HSE06 gives BiSF (Pnma, No. 62) a calculated bandgap of 2.68 eV.

HSE06 gives TlBaInF<sub>6</sub> (F-43m, No. 216) a calculated bandgap of 6.15 eV.

r2SCAN predicts that AgCu<sub>2</sub>TaS<sub>4</sub> (P-42m, No. 111) has a calculated bandgap of 2.01 eV.

HSE06 gives AgCl (P63/mmc) a calculated bandgap of 2.39 eV. As measured, AgCl (Fm-3m) has a band gap of 3.29 eV (indirect).

r2SCAN+rVV10 predicts that Y3CI4 (C2/m) has a calculated bandgap of 0.00 eV.

DD-r2SCANH with spin-orbit coupling gives Lu<sub>2</sub>InGa<sub>3</sub>O<sub>9</sub> (P6<sub>3</sub>cm, No. 185) a calculated bandgap of 5.26 eV.

r2SCAN gives YHSe (P-6m2, No. 187) a calculated bandgap of 2.07 eV.

r2SCAN+rVV10 gives hexagonal CuS a calculated bandgap of 0.00 eV.

HSE06 predicts that RbAgCdAs4 (I-4m2) has a calculated bandgap of 0.00 eV.

HSE06 predicts that Si2OCl2 (C2/m) has a calculated bandgap of 1.75 eV.

HSE06 predicts that Hg<sub>2</sub>PO<sub>3</sub>F (Cm, No. 8) has a calculated bandgap of 3.45 eV.

HSE06 predicts that RbGeCl3 (R3m) has a calculated bandgap of 2.04 eV. Measurements on RbGeCl3 (P21/m) find an optical gap of 3.9 eV (powder, UV-visible absorption edge).

r2SCAN+rVV10 gives RaGe<sub>2</sub>Br<sub>6</sub> (R3, No. 146) a calculated bandgap of 1.97 eV.

DD-RSH-CAM with spin-orbit coupling gives triclinic Ag<sub>2</sub>Mo<sub>2</sub>O<sub>7</sub> a calculated bandgap of 4.03 eV. As measured, it has a band gap of 2.63 eV (diffuse reflectance).

HSE06 predicts that Rb<sub>2</sub>CoH<sub>5</sub> (P4/mmm, No. 123) has a calculated bandgap of 3.12 eV.

r2SCAN+rVV10 gives ScAl<sub>2</sub>N<sub>3</sub> (R3m, No. 160) a calculated bandgap of 3.49 eV.

r2SCAN predicts that CaTeF6 (P1) has a calculated bandgap of 5.64 eV.

PBEsol gives CaY<sub>2</sub>Ag<sub>2</sub>S<sub>5</sub> (Cm, No. 8) a calculated bandgap of 1.85 eV.

HSE06 gives Ba3CuZnSb3 (R3) a calculated bandgap of 0.72 eV.

r2SCAN+rVV10 gives PtTe (R-3m, No. 166) a calculated bandgap of 0.00 eV. As measured, PtTe (R-3m) has a band gap of 0 eV (a metal, no gap).

r2SCAN predicts that V<sub>2</sub>CS (P6<sub>3</sub>/mmc, No. 194) has a calculated bandgap of 0.00 eV.

HSE06 predicts that Ge<sub>2</sub>TeI<sub>2</sub> (R-3m, No. 166) has a calculated bandgap of 1.67 eV.

an optimally tuned hybrid with spin-orbit coupling gives In<sub>3</sub>O<sub>3</sub>(BO<sub>3</sub>) (R3, No. 146) a calculated bandgap of 3.15 eV.

HSE06 gives chalcopyrite CuBSe2 (I-42d) a calculated bandgap of 2.36 eV.